* Bi<sub>2</sub>FeAlO<sub>6</sub> (bismuth iron aluminum oxide) [Pmm2, #25]: HSE06 (remark: not the ground state) calculated band gap 3.04 eV
* IrCo3Si4 [Pm], on the lattice of IrPd3Si4: PBE mean distance to the nearest neighbour 2.414 Å, mean distance from the Co site to its 10 nearest neighbours 2.680 Å
* In<sub>6</sub>P<sub>5</sub>As [Cm, #8]: HSEsol calculated band gap 1.07 eV
* rhombohedral graphite (carbon) [R-3m, #166], (0001) biaxial strain, ε = +1.5%: r2SCAN+rVV10 (remark: without LO-TO splitting) highest zone-center phonon frequency 1503 cm-1; vs experiment: unstrained C (diamond, Fd-3m): highest zone-centre phonon = 1332.3 cm⁻¹ (triply degenerate, only first-order mode, Raman)
* InSc<sub>3</sub>N<sub>4</sub> (indium scandium nitride) [I4/mmm, #139], at the lattice parameters of YSc<sub>3</sub>N<sub>4</sub>: PBE calculated band gap 0.67 eV
* Tl4SnS4 [P-43m]: PBEsol elastic constant C44 2.44 GPa, Poisson's ratio (Hill average) 0.435, longitudinal speed of sound in a polycrystal 2.236 km/s, transverse speed of sound in a polycrystal 0.759 km/s, elastic Debye temperature 84.14 K
* S [P3121]: PBE shear modulus (Hill average) 8.04 GPa, Young's modulus (Hill average) 20.49 GPa, elastic constant C11 12.24 GPa, elastic constant C12 5.67 GPa, elastic constant C13 9.99 GPa; vs experiment: S (Fddd): Young's modulus = 19.5 GPa; S (amorphous, glassy): shear modulus = 2.1 GPa (273 K)
* Zn2SSe [P3m1], -1.2% biaxial strain in the (0001) plane: Stillinger-Weber (force field) energy relative to the unstrained cell 2.647 meV/atom, mean in-plane stress, positive in tension -1.697 GPa
* Cs<sub>2</sub>AgAlI<sub>6</sub> (cesium silver aluminum iodide) [P4/mmm, #123]: PBE formation energy -0.99 eV/atom
* lead(II) iodide, ultrathin sheet: PBEsol lattice constant a 4.539 Å, mean distance to the nearest neighbour 3.214 Å, height between the outermost atoms 3.724 Å
* intermetallic RbAu<sub>4</sub>Tl<sub>6</sub> [P-6m2, #187]: r2SCAN+D4 (remark: doubtful: it includes the strain energy of another functional's geometry) formation energy -0.12 eV/atom
* rock salt lithium chloride, under 3 GPa pressure: LDA mean electron effective mass 0.40 m_e
* ZrTiGe<sub>2</sub> (zirconium titanium germanide) [Pmma, #51]: PET-OMat-S (machine-learned potential) bulk modulus 111 GPa
* Ti<sub>3</sub>NiSi<sub>4</sub> (titanium nickel silicide) [Pm, #6], (001) biaxial strain, ε = +0.75%: AM05 calculated band gap 0.00 eV
* β-magnesium hydride [Pa-3, #205]: PBEsol static dielectric constant 32.0
* Ta5TiC6 [Cmmm], +0.75% uniaxial strain along [100]: PET-MAD-S 1.6 (machine-learned potential) energy relative to the unstrained cell 1.109 meV/atom, uniaxial stress, positive in tension 4.259 GPa
* BaCaTi<sub>2</sub>O<sub>6</sub> (barium calcium titanium oxide) [Pmm2, #25], at the lattice parameters of BaPbTi<sub>2</sub>O<sub>6</sub>: PBEsol mean distance to the nearest neighbour 2.034 Å, mean distance from the Ca site to its 8 nearest neighbours 2.589 Å
* Bi<sub>3</sub>SbPO<sub>4</sub>Cl [Cm, #8], (001) biaxial strain, ε = -1.2%: CHGNet 0.3.0 (machine-learned potential) energy relative to the unstrained cell 1.167 meV/atom, mean in-plane stress, positive in tension -0.749 GPa
* Pb<sub>2</sub>NbZrO<sub>6</sub> (lead niobium zirconium oxide) [P4/mmm, #123]: r2SCAN density 8.301 g/cm³, mean distance to the nearest neighbour 2.210 Å, lattice constant a 4.110 Å, lattice constant c 8.227 Å, mean distance from the Nb site to its 6 nearest neighbours 2.038 Å
* Mo4AlS8 [F-43m]: PBEsol lattice constant a 9.665 Å, density 4.909 g/cm³, mean distance to the nearest neighbour 2.309 Å; vs experiment: a = 9.719 Å (diffraction)
* intermetallic Nb<sub>4</sub>W<sub>3</sub>Mo [Pm, #6], (001) biaxial strain, ε = -4.5%: r2SCAN density of states within about 0.2 eV of the Fermi level 0.548 states/eV per atom, energy relative to the unstrained cell 66.23 meV/atom, mean in-plane stress, positive in tension -15.60 GPa
* TaMo<sub>3</sub>S<sub>8</sub> (tantalum molybdenum sulfide) [P-6m2, #187]: r2SCAN+D3(BJ) volume 18.2 Å³/atom
* NbTi<sub>3</sub>C<sub>4</sub> (niobium titanium carbide) [Pmmm, #47], (001) biaxial strain, ε = -1.2%: PET-OMAD-S (machine-learned potential) energy relative to the unstrained cell 4.916 meV/atom, mean in-plane stress, positive in tension -6.590 GPa
* Al<sub>3</sub>Nb<sub>3</sub>N<sub>8</sub> (aluminum niobium nitride) [R-3m, #166]: PET-OMAD-S (machine-learned potential) (remark: without LO-TO splitting) highest zone-center phonon frequency 903 cm-1